First-principles data

Within OFR2, ordered W₂.₅Mo₀.₅Si [#115] (using the V₅MoSi₂ cell parameters) is found to have a calculated band gap of 0.00 eV. RbNa2TeH [P4/mmm] was studied in HSE, where its calculated band gap equals 2.60 eV. Within GW (G0W0 from r2SCAN), In₂Ga₄PAs₅ [#25] (-1.2% [001] uniaxial strain) is found to have a calculated band gap of 1.15 eV. In₂S₃ [#167] (sheared by +1.5% between the [0001] and [11̄00] axes) was studied in HSE, where its calculated band gap equals 1.45 eV. Experimentally, unstrained In2S3 (beta, tetragonal, I41/amd) has a band gap of 2.0 eV (single crystal, optical absorption).